First-principles data

At the PET-OMAD-S (machine-learned potential) level, Mg2Cl3Br (P-6m2) shows a formation enthalpy of -1.63 eV/atom.

At the GGA-PBE level, a (001)-oriented surface of α-Sr (thickness t = 18.0 Å) shows a mean nearest-neighbour (NN) spacing of 4.239 Å, a film thickness measured between the outermost atomic centers of 15.07 Å and a separation of the closest pair of atoms of 4.231 Å.

According to MACE-MPA-0 (machine-learned potential), a neutral Sn vacancy (site 4 of 4) in Sn4Ge2SeTe5 (P3m1) (36-atom cell, from the pure elements) has a formation energy E_f of 0.45 eV.

At the vdW-DF-C09 level, the (0001) surface of hexagonal diamond Sn (P63/mmc) (11.3 Å film, hydrogen-capped) (remark: doubtful) shows a work function of 4.54 eV.

According to GGA-PBEsol, nitrogen incorporated on the oxygen sublattice (site 1 of 4) in ordered Sn0.5Si0.5O2 (P2_1, monoclinic) (1 out of 16) (remark: doubtful) has a maximum local spin moment of 0.582 Bohr magnetons.

At the GGA-PBE level, LiFeAs (P4/nmm, tetragonal) shows a N(E) within ~0.2 eV of EF of 0.603 states/eV per atom, a spin polarization around the Fermi energy of -50.27 % and a maximum local spin moment of 0.467 Bohr magnetons.

At the GGA-PBE level, a (100)-oriented surface of ordered MgS0.6Te0.4 (I-4m2, tetragonal) (thickness t = 8.6 Å) shows a theoretical band gap of 2.14 eV.

At the DFT-LDA level, an ultrathin sheet of MnPS3 (C2/m, monoclinic) (1-layer) (remark: not the ground state) shows a maximum local spin moment of 4.113 Bohr magnetons.

At the GGA-PBEsol level, N substituting for O (site 2 of 2) in ScInGa2O6 (R3) (16.7% N) shows a total spin magnetic moment of the cell of 1 Bohr magnetons and a maximum local spin moment of 0.519 Bohr magnetons.

According to GGA-PBEsol, YScInN3 (P3m1, trigonal) has a volume of 12.6 Å^3/atom.

According to SevenNet-l3i5 (machine-learned potential), GaAlNP (P3m1, trigonal) has a formation enthalpy of -0.48 eV/atom.

According to HSE, a (010)-oriented surface of ordered InBr0.5I0.5 (Amm2, orthorhombic) (thickness t = 9.3 Å) has a theoretical band gap of 1.82 eV.

According to GGA-PBEsol, W2NiCuAl4 (P4/mmm) has a B0 of 173 GPa.

According to DFT-LDA, a (110)-oriented surface of GaSb (thickness t = 13.0 Å) has an electron affinity χ of 4.19 eV. In experiments on it, the electron affinity is 4.06 eV (single crystal, (110) face, photoelectric threshold minus gap).

At the GGA-PBE level, the (001) surface of PtSiS (P213) (5.8 Å film) shows a theoretical lowest direct band-gap energy E_dir of 1.159 eV.

At the PET-OMat-S+D3(BJ) (machine-learned potential) level, sulfur incorporated on the arsenic sublattice (6-fold site) in a sheet of As2Te3 (1 out of 12) shows a ΔE_sub of 0.97 eV.

According to GGA-PBEsol, MnP-type PdGe has a volume of 15.8 Å^3/atom. When it is measured, the volume is 15.75 Å³/atom (diffraction).

According to r2SCANh, N substituting for O in Li2O (R-3m) (under +2% of biaxial strain in the (111) plane, 12.5% N) has a theoretical largest energy gap near the Fermi level of 4.220 eV, a theoretical energy gap between occupied and unoccupied states of 0.000 eV, a total spin magnetic moment of the cell of 1 Bohr magnetons and a maximum local spin moment of 0.576 Bohr magnetons. Experiment gives undoped Li2O (Fm-3m) an optical gap of 6.6 eV (optical absorption).

According to r²SCAN, a (111)-oriented surface of L12 TiNi3 (Pm-3m, cubic) (thickness t = 4.1 Å) has a N(E) within ~0.2 eV of EF of 1.155 states/eV per atom.

At the HSE level, a (010)-oriented surface of Hg2ZnTe3 (Imm2, orthorhombic) (thickness t = 13.3 Å) shows a theoretical band gap of 1.34 eV.

At the GGA-PBEsol level, the (001) surface of NiB (Cmcm) (7.5 Å film) shows a N(E) within ~0.2 eV of EF of 0.360 states/eV per atom.

According to r²SCAN, iodine incorporated on the sulfur sublattice in a sheet of GeSSe (1 out of 12) (remark: doubtful) has a work function of 5.81 eV.

According to HSE, the (010) surface of La3LuO6 (Cm) (5.8 Å film) (remark: doubtful: the cell's symmetry or starting geometry may have kept it from a lower structure) has an ionization potential (IP) of 4.63 eV.

At the r²SCAN level, germanium incorporated on the phosphorus sublattice (next to 2 Al and 2 Ga) in Ga4Al4P3As5 (Pm, monoclinic) (1 out of 6) (remark: doubtful: it includes the strain energy of another functional's geometry) shows a ΔE_sub of 1.95 eV.

At the PBE+D3(BJ) level, a (001)-cut slab of LuBi (roughly 12 angstroms thick) shows a work function of 4.04 eV.

At the r²SCAN level, a (010)-oriented surface of BaCoMnGe2 (Fdd2, orthorhombic) (thickness t = 5.3 Å) shows a work function of 2.74 eV.

At the GGA-PBE level, the (100) surface of Pt2Mo-type VNi2 (Immm) (6.2 Å film) shows a N(E) within ~0.2 eV of EF of 1.161 states/eV per atom.

At the GLLB-SC level, an ultrathin sheet of BiSbTe3 (R3m, rhombohedral) (1-layer) shows a theoretical lowest direct band-gap energy E_dir of 1.663 eV.

According to PBE+D3(BJ), an ultrathin sheet of TaNI (P3m1, trigonal) (2-layer-thick film) has a cleavage energy Ecl of 0.60 J m⁻².

According to DFT-LDA, a (11-20)-oriented surface of TiSiC2 (R3m, rhombohedral) (thickness t = 6.3 Å) has a theoretical band gap of 0.70 eV.

At the PET-OMat-S (machine-learned potential) level, the (010) surface of Ga3P2As (Cm) (11.7 Å film) shows a surface energy per unit area of 0.62 J m⁻².

According to MEAM (force field), a (10-11)-oriented surface of α-Zr (thickness t = 4.9 Å) (remark: doubtful: the cells may differ in a second way, such as a distortion that only some of them made, so their differences needn't come from the stated change) has a surface energy per unit area of 2.62 J m⁻². Measurements on Zr (α (hcp), P63/mmc) find a mean surface energy of 1.9 J/m².